Calculated properties

Sr2CuO3 [Immm], +1.5% uniaxial strain along [010] by revTPSS → calculated band gap 0.0 eV [measured: unstrained Sr2CuO3 (single-chain cuprate, Immm): band gap 1.5 eV]
MoSnS4 [P-4m2] by LDA → electronic DOS in a window of about ±0.2 eV centered on the Fermi energy 0.802 states/eV per atom
zincblende gallium monophosphide, uniaxial strain ∥ [110]: +1% by GGA-PBEsol → V/N 20 Å^3/atom [measured: unstrained GaP (F-43m): volume 20.24 Å³/atom (diffraction)]
Ta₃CB₂ [Amm2] by r²SCAN → unit-cell edge length a 6.593 Å, b lattice parameter 7.744 Å, lattice constant c 5.662 Å, D_calc 13.24 g/cc, average nearest-neighbour interatomic distance 1.969 Å
ordered GaTe₀.₅Se₀.₅, two-dimensional crystal, +2% equibiaxial in-plane strain by revPBE (remark: doubtful) → electron affinity 4.5 eV
ScAsSe₂Te, two-dimensional crystal by PET-OMAD-S (machine-learned potential) → minimum optical phonon frequency ω_min at the Γ point (imaginary modes negative) 46.41 cm^-1
ordered Hf₀.₄Ti₀.₆N [C2/m], -2.4% (001) biaxial strain by GGA-PBEsol → unit-cell edge length a 9.910 Å, b lattice parameter 2.999 Å, lattice constant c 7.598 Å, D_calc 9.601 g/cc, average nearest-neighbour interatomic distance 2.106 Å, shortest bond length from Ti to its first coordination sphere 2.074 Å
Fe4CoPt2Ni [Cm], -2.25% biaxial strain in the (001) plane by GGA-PBEsol → net spin moment 1.7 μB/atom